| compound | symmetry | system | method | remark | calculated band gap [eV] | observed |
|---|---|---|---|---|---|---|
| O6PbSnTi2 | P4/mmm, tetragonal | - | hybrid DFT (HSE06) | - | 2.30 | - |
| Mg4N4Zr | P-43m, cubic | - | GW (G0W0@PBEsol) | - | 3.34 | - |
| Bi2CoFeO6 | C2/m, monoclinic | - | DFT (PBEsol) | - | 0.00 | - |
| MoReS8Sn2 | P3m1, trigonal | +3% biaxial strain in the (0001) plane, other dimensions held | DFT-LDA | - | 0.00 | - |
| lithium metatitanate | C2/c, monoclinic | -2.4% biaxial strain in the (001) plane | DFT (PBE) | - | 2.46 | - |
| wurtzite cadmium sulphide | - | - | hybrid DFT (HSE06) | - | 2.17 | band gap 2.53 eV (298 K) |
| As6GaIn7Sb2 | Pm, monoclinic | +1.6% biaxial strain in the (100) plane | DFT (PBEsol) | - | 0.00 | - |
| Pt2S3Se | P3m1, trigonal | - | DFT-LDA | - | 0.42 | - |
| Cs2RbAsBr6 | Fm-3m | - | DFT (PBE) | - | 2.88 | - |
| Cu7InO4 | C2/m, monoclinic | - | r2SCANh | - | 1.00 | - |
| Mo3N8Ta4W | C2/m, monoclinic | +1.5% biaxial strain in the (010) plane | DFT (r2SCAN) | - | 0.00 | - |
| HfSe4Ti | Pc, monoclinic | - | hybrid DFT (HSE06) | - | 0.98 | - |
| cesium lead bromide | Amm2, orthorhombic | - | HSE06@PBE | doubtful: the k-mesh, or the interpolation on it, may be too coarse | 2.55 | - |
| Nb3Sb | Pm-3n | +2% biaxial strain in the (111) plane | DFT-LDA | - | 0.00 | unstrained Nb3Sb (A15, Pm-3n): band gap 0 eV (a metal, no gap) |
| zincblende zinc sulphide | - | +1% biaxial strain in the (001) plane | GW (G0W0@PBEsol) | - | 3.24 | unstrained ZnS (sphalerite, F-43m): band gap 3.6 eV (at Γ) |
| sodium bromide | Fm-3m, cubic | on the lattice of NaCl | PBEsol0 | - | 6.65 | unstrained NaBr (NaCl structure, Fm-3m): band gap 7.5 eV (approximate value) |
| PtS2Se2Ti | P2/m, monoclinic | on the lattice of ZrPtS2Se2 | GW (G0W0@PBE) | doubtful: the step to a band edge, which was taken from another method's bands, may not hold here | 0.84 | - |
| La2O4Pt | I4/mmm, tetragonal | - | optB86b-vdW | - | 0.00 | - |
| GaIn3O6 | R3, rhombohedral | - | PBE+D3 | - | 1.46 | - |
| anatase TiO2 | I41/amd | - | B3LYP | - | 3.88 | optical gap 3.2 eV (the edge, not the first allowed direct transition, at room temperature, by optical absorption) |
| Ge2SnTe3 | P-3m1, trigonal | +2% biaxial strain in the (0001) plane, other dimensions held | WC | - | 0.16 | - |
| Nb2O8TaV | P2/m, monoclinic | -1% biaxial strain in the (100) plane | DFT (PBEsol) | - | 0.00 | - |
| Ga2O5Ti | C2/c, monoclinic | +0.8% uniaxial strain along [010] | revTPSS | - | 2.40 | - |
| Li6AsO5Cl | F-43m | +0.75% biaxial strain in the (001) plane | DFT (PBEsol) | - | 3.75 | - |
| Hg5S2Se3 | I-4m2 | - | DFT (PBE) | - | 0.00 | - |
| SnSiC2 | P63mc | -1.5% uniaxial strain along [0001] | WC | - | 1.22 | - |
| Li2CoMn3O8 | R-3m | - | hybrid DFT (HSE06) | - | 0.00 | - |
| perovskite mercury titanate | R-3c, rhombohedral | - | PBE0 | - | 3.62 | - |
| InGaSe3 | C2/m | - | DFT (PBEsol) | - | 0.84 | - |
| Au3ClCsP | P3m1, trigonal | - | GW (G0W0@PBE) | - | 0.95 | - |
| AsIn2P | R3m, rhombohedral | +1.2% biaxial strain in the (0001) plane | PW91 | - | 0.00 | - |
| CdTe2Zn | R3m, rhombohedral | +2% biaxial strain in the (0001) plane, other dimensions held | HSE06@PBE | - | 1.23 | - |